First-principles data

## TiSSe, ultrathin sheet
DFT-PBE results
mean distance to the nearest neighbour: 2.470 Å
height between the outermost atoms: 2.967 Å
lattice constant a: 3.476 Å
mean distance from the Ti site to its 6 nearest neighbours: 2.498 Å

## ordered PbS$_{0.25}$Se$_{0.25}$Te$_{0.5}$ (Pmm2), +1.6% equibiaxial strain in (001), other strain components zero
DFT-PBE results
hole mass (harmonic mean over directions): 0.139 m_e
energy relative to the unstrained cell: 4.800 meV/atom
mean in-plane stress, positive in tension: 1.442 GPa

## InSn (P6$_{3}$/mmc)
WC results
density of states within about 0.2 eV of the Fermi level: 0.527 states/eV per atom

## HfTiN (Cmmm)
DFT-PBEsol results
theoretical band gap: 0.00 eV

## PbSrTi$_{2}$O$_{6}$ (Pmm2)
optB86b-vdW results
remark: doubtful: it includes the strain energy of another functional's geometry
formation energy: -2.96 eV/atom

## TaWNb$_{2}$P$_{4}$ (Amm2)
DFT (r2SCAN) results
density of states within about 0.2 eV of the Fermi level: 0.304 states/eV per atom

## Tl2TeCl6 (Fm-3m), +2% uniaxial strain along [001]
PET-MAD-S 1.6 (machine-learned potential) results
energy relative to the unstrained cell: 0.607 meV/atom
uniaxial stress, positive in tension: 0.343 GPa

## NiAuIn (P3m1)
SevenNet-0 (machine-learned potential) results
volume: 16.7 Å³/atom

## trigonal Te (P3121), +1.5% biaxial strain in the (10-10) plane
PBEsol+D3 results
volume: 32.1 Å³/atom
experiment: unstrained Te (P3221): volume = 33.77 Å³/atom (diffraction)

## ordered Al$_{0.5}$Ga$_{0.5}$P$_{0.5}$As$_{0.5}$ (C2)
GFN1-xTB (tight binding) results
energy relative to the P-4m2 order: -14.42 meV/atom

## rutile IrO$_{2}$, +1% [001] uniaxial strain
DFT (r2SCAN) results
mean transverse strain: -0.331 %

## Cd$_{3}$S$_{2}$Te (P$\bar{3}$m1)
DFT (LDA) results
lowest optical phonon at the zone centre (negative if imaginary): 59.34 cm⁻¹

## AuZnP$_{3}$ (C2/m), +3% [100] uniaxial strain
DFT-PBEsol results
longest distance from Au to its first shell of neighbours: 2.328 Å
mean transverse strain: -0.727 %

## Co2PtPdSi4 (Pm)
PET-OMat-S (machine-learned potential) results
formation energy: -0.58 eV/atom

## RuSe$_{2}$ (P4$_{2}$/mnm)
DFT-PBEsol results
volume: 19.8 Å³/atom
experiment: RuSe2 (Pa-3): volume = 17.41 Å³/atom (diffraction)

## La$_{3}$FeAl$_{2}$O$_{9}$ (P$\bar{3}$m1)
DFT-PBE results
lattice constant a: 5.464 Å
lattice constant c: 6.700 Å
density: 6.428 g/cm³
mean distance to the nearest neighbour: 2.071 Å
shortest distance from Fe to its first shell of neighbours: 1.994 Å
longest distance from Fe to its first shell of neighbours: 1.994 Å

## CuFeP (P$\bar{6}$2m)
DFT-PBE results
formation energy: -0.07 eV/atom

## PdNi (C2/m)
rSCAN results
net magnetic moment: 0.56 μB/atom

## Mo$_{3}$Sn (P6$_{3}$/mmc)
PW91 results
density of states within about 0.2 eV of the Fermi level: 0.624 states/eV per atom

## KMgSb (P4/nmm), (001) plane strained biaxially by -1%
PET-OMat-S (machine-learned potential) results
remark: without LO-TO splitting
highest zone-center phonon frequency: 261 cm-1

## CrNbC$_{2}$ (P$\bar{6}$m2)
MACE-MPA-0 (machine-learned potential) results
formation energy: 0.00 eV/atom

## CaCoO$_{2}$ (P4/mmm), [100] axis strained by +2%, remaining dimensions unchanged
PET-OMat-S (machine-learned potential) results
energy relative to the unstrained cell: 3.150 meV/atom
uniaxial stress, positive in tension: 3.942 GPa

## Ta$_{2}$Cu (P4/mmm)
DFT-PBE results
bulk modulus: 163 GPa

## Pb$_{2}$RuZrO$_{6}$ (I4/m)
SevenNet-0 (machine-learned potential) results
lowest optical phonon at the zone centre (negative if imaginary): -87.49 cm⁻¹